Computed values

## Li3AgSc8Ni4 (I4/mmm, #139)
GGA-PBEsol results
DOS within ~0.4 eV of EF: 0.854 states/eV per atom

## Li2Sn3PbTe6 (C2/m, #12)
GGA-PBEsol results
DOS within ~0.4 eV of EF: 0.364 states/eV per atom

## TaMoRh2 (P4/mmm, #123), at 5 GPa
r²SCAN results
DOS within ~0.4 eV of EF: 0.663 states/eV per atom

## UCu2Si2 (I4/mmm, #139)
GGA-PBEsol results
DOS within ~0.4 eV of EF: 1.284 states/eV per atom
highest spin magnetic moment among all atomic sites: 2.008 μB
expt.: ordered moment = 2 μB (for U, neutron powder diffraction)

## ordered Hf1.5Ti0.5CS (P3m1, #156)
r²SCAN results
DOS within ~0.4 eV of EF: 0.232 states/eV per atom

## CrPd12 (Im-3, #204)
PBEsol+SOC results
remark: not the ground state
DOS within ~0.4 eV of EF: 1.442 states/eV per atom
highest spin magnetic moment among all atomic sites: 1.729 μB
max. abs. orbital moment on a single atom: 0.083 μB

## Mn2RuGa (P4/mmm, #123), at 4 GPa
TM results
DOS within ~0.4 eV of EF: 0.626 states/eV per atom
highest spin magnetic moment among all atomic sites: 3.133 μB

## VMo3S7Se (P3m1, #156)
LDA results
DOS within ~0.4 eV of EF: 0.194 states/eV per atom
spin polarization ratio near the Fermi energy: -8.99 %
highest spin magnetic moment among all atomic sites: 0.570 μB